KFe(SO4)2 in C2/m by r²SCAN → formation energy -1.70 eV per atom; vs observed: formation enthalpy -2042 kJ/mol (powder, 298 K, high-temperature oxide melt drop solution calorimetry)